Simulation summary

Within DFT-r2SCAN, Ca2IrSi2 (space group C2/c) is found to have a mass density of 5.40 g cm⁻³, an E_coh of 4.86 eV atom⁻¹ and a density of states at the Fermi level of 0.309 per eV per atom. Ba2PoO4 (space group Cmce) was studied in DFT-r2SCAN, where its mass density equals 6.91 g cm⁻³, its energy relative to competing phases equals -7 meV per atom and its E_coh equals 4.70 eV atom⁻¹. Within DFT-r2SCAN, MgFeCrO4 (space group Cmc21) is found to have a calculated minimum direct energy gap of 1.25 eV. LiCd2FeTe4 (space group Pm) was studied in r2SCAN linear response, Monte Carlo, where its antiferromagnetic ordering temperature T_N from linear-response exchange parameters equals 235 K. KAgSe (space group P4/nmm) was studied in DFT-HSE06, where its calculated electronic band gap equals 1.43 eV. Within DFT-r2SCAN, Mg4H(BH4)7 (space group C2) is found to have a formation energy per atom of -0.25 eV atom⁻¹. Within DFT-r2SCAN, Cu2MgS2 (space group C2) is found to have a net spin moment of 0.00 μB/atom. SbCN3 (space group R-3c) was studied in PBE0, where its formation energy per atom equals 0.41 eV atom⁻¹. Within DFT-r2SCAN, CsCrS2 (space group R-3m) is found to have a mass density of 4.47 g cm⁻³, an energy relative to competing phases of 29 meV per atom and an E_coh of 3.69 eV atom⁻¹. CsLa2CuSe4 (space group R3m) (no spin) was studied in r2SCAN+rVV10, where its atomic volume equals 30.4 Å³ per atom. Measurements on CsLa2CuSe4 (Cmcm) find a volume of 29.83 Å³/atom (diffraction). Zn2Al3F13 (space group R-3m) was studied in DFT-PBE, where its formation energy per atom equals -3.07 eV atom⁻¹. Th2Se3S (space group P21) was studied in r2SCAN+rVV10, where its calculated electronic band gap equals 2.05 eV.